Q: What does r²SCAN, on the structure from r²SCAN, of the electrons alone, at long wavelengths give for ferroelectric LiTaO3 (R3c)?
A: The refractive index from the r2SCAN meta-GGA is 2.149 and the r²SCAN-calculated refractive index anisotropy Δn is 0.006.
Experiment gives it a refractive index of 2.18 (at 633 nm, zero field) and a size of the birefringence of 0.006 (single crystal, at 589 nm).

Task: estimate the G0W0 with spin-orbit coupling result for Ti3SnO8 (P2).
Answer: computed energy band gap 3.72 eV

Q: What does r²SCAN+rVV10 give for Fe7Al3 (R-3m)?
A: The cell volume per atom is 12.1 Å³/atom.

Task: estimate the r²SCAN, from the optical spectrum result for Mg4Au2In5 (P2/m).
Answer: intraband plasma frequency 6.47 eV

Task: estimate the r²SCAN+rVV10 result for GeSiTe3 (C2/m).
Answer: shear elastic modulus 13 GPa and Young's modulus (Y) 32 GPa

Q: What does PBEsol, on the structure from r²SCANh give for Be2Si2AsP3 (C2)?
A: The electronic dielectric constant calculated with PBEsol is 9.97.

Task: estimate the r²SCAN+rVV10 result for a (2 0 -1)-oriented Dy2GeO5 surface (C2/c) (remark: 4f levels left out).
Answer: IP 6.64 eV

Task: estimate the r2SCAN meta-GGA result for Mg2Pt3O8 (R-3m).
Answer: magnetic moment 0.00 μB per atom

Task: estimate the r2SCAN meta-GGA result for Ca4ZnO5 (I4/m).
Answer: magnetic moment 0.00 μB per atom

Q: What does DFT (PBEsol) give for Y4AgHg3 (I4/mmm)?
A: The ΔH_f is -0.55 eV atom⁻¹.

Task: estimate the Boltzmann equation in PET-MAD, on a structure that the potential relaxed and DFT didn't result for MgSiN2 (Pna21) (temperature: 300).
Answer: proportion of lattice thermal conductivity due to interband phonon tunnelling at 300 K (Boltzmann transport, machine-learned interatomic potential) 0.66 %, fraction of the scattering of heat-carrying phonons arising from four-phonon (4ph) processes at 300 K in a Boltzmann transport calculation with a machine learning interatomic potential (MLIP) 2.3 %, phonon MFP at 50% of cumulative κ_L at 300 K from the Boltzmann transport equation with an MLIP 186.3 nm, lattice thermal conductivity along the a axis at 300 K from the Boltzmann transport equation with a machine learning interatomic potential 47.51 W/(m·K), κ_L along b at 300 K (BTE, MLIP) 51.13 W/(m·K) and phonon thermal conductivity along the c axis at 300 K from the BTE with an ML potential 51.86 W/(m·K)

Q: What does r2SCAN meta-GGA give for Hf6Ni16Ge7 (Fm-3m)?
A: The crystallographic density D_x is 11.01 g/cm^3, the signed distance to the hull of all other phases (positive above) is -29 meV per atom, the cohesive energy E_c is 5.42 eV atom⁻¹ and the DOS at E_F is 0.52 per eV per atom.

Q: What does MPB, on r²SCAN with the gap of HSE06 give for SrAlSiN3 (Cc)?
A: The smallest centre-to-centre separation of a waveguide pair at λ = 450 nm is 700 nm.

Task: estimate the r²SCAN+rVV10 result for La2O2Te (I4/mmm).
Answer: cell volume per atom 22.1 Å³/atom
In the lab, it shows a volume of 22.13 Å³/atom (diffraction).

Task: estimate the r²SCAN+rVV10 result for a (1 2 0)-oriented β-LiGaO2 surface.
Answer: specific surface energy 1.60 J/m2

Task: estimate the r2SCAN meta-GGA result for Ta2NbB2 (P4/mbm).
Answer: ΔH_f -0.73 eV atom⁻¹

Task: estimate the r²SCAN+rVV10 result for La5RhIn2 (Pbam).
Answer: cell volume per atom 31.6 Å³/atom

Q: What does r2SCAN meta-GGA give for BaSn3O4 (P-62c)?
A: The phononic thermal conductivity κ_ph parallel to the crystallographic a axis at 300 K from the BTE at the r2SCAN level is 1.85 W/(m·K), the BTE-calculated b-direction phonon thermal conductivity κ_ph at 300 K in r2SCAN is 1.85 W/(m·K), the lattice contribution to the c-axis thermal conductivity at 300 K from Boltzmann transport theory at the r2SCAN level is 6.88 W/(m·K), the phonon MFP at 50% of cumulative κ_L at 300 K from the Boltzmann transport equation with r2SCAN is 40.5 nm, the isotropic average of the lattice thermal conductivity tensor at 300 K without isotopic disorder (phonon Boltzmann equation, r2SCAN meta-GGA) is 3.57 W/(m·K) and the τ_4ph⁻¹/τ_tot⁻¹ for heat-carrying modes (r2SCAN-BTE, T = 300 K) is 7.0 %.

Task: estimate the r²SCAN+rVV10 result for YAsS (Pnma).
Answer: magnetic moment 0.00 μB per atom

Task: estimate the HSE06 hybrid DFT result for Sc2SeO6 (P212121) (temperature: 300).
Answer: lattice thermal conductivity along the c axis at 300 K (BTE, HSE06) 2.94 W/(m·K)

Task: estimate the HSE06 hybrid DFT result for Sc4Hf3O12 (P-1).
Answer: computed energy band gap 6.02 eV

Q: What does r2SCAN meta-GGA give for a (1 0 1)-oriented SrTi(AsO4)2 surface (C2/m)?
A: The IP is 7.53 eV.

Task: estimate the r2SCAN meta-GGA result for ZnInON (Pmc21).
Answer: B_0 136 GPa

Q: What does r2SCAN meta-GGA give for a (1 0 2)-oriented Mg3HgTe4 surface (I-42m)?
A: The IP is 5.84 eV.

Task: estimate the phonons alone in r²SCAN, at 300 K result for ScZr2N3 (C2/m) (spin-orbit: if heavy).
Answer: phonon-limited electrical resistivity at 300 K (r2SCAN, including any spin-orbit correction) 16.96 uOhm cm and r2SCAN electron mean free path at 300 K, including any spin-orbit correction 6.4 nm

Task: estimate the r2SCAN meta-GGA result for Zr2TiRh3 (Immm).
Answer: B_0 182 GPa

Task: estimate the r²SCAN with the coupling to phonons result for La3SnN (Pm-3m).
Answer: r2SCAN Sommerfeld coefficient 11.88 mJ/(mol K²)

Q: What does a Pourbaix diagram (r²SCAN, with tabulated energies of ions and oxides) give for Ti6Ni7 (I4/mmm) (pH: 7)?
A: The energy above the Pourbaix hull at pH = 7 and E = 1.23 V is 5.22 eV atom⁻¹, the fraction of non-O, non-H atoms dissolved or released as gas at pH 7 and 1.23 V is 54 % and the PBR based on oxygen-containing solid products (pH 7, 1.23 V) is 1.1.

Q: What does r2SCAN meta-GGA give for Hg2WO4 (C2/c)?
A: The computed Kane parameter E_p for the transition across the lowest direct bandgap is 1.71 eV.

Task: estimate the HSE06 hybrid DFT result for calcium ferrite-type SrIn2O4.
Answer: cell volume per atom 13.2 Å³/atom
In experiments on it, the volume is 13.10 Å³/atom (diffraction).

Task: estimate the r²SCAN+DMFT at 600 K with no U on the anions, paramagnetic, from the conductivity under 0.5 eV result for Li3ZnNb4O12 (P1).
Answer: DMFT plasma energy from the partial conductivity sum rule with a cutoff of 0.5 eV 2.11 eV

Q: What does r2SCAN meta-GGA give for HfNbInC (P63mc)?
A: The ΔH_f is -0.68 eV atom⁻¹.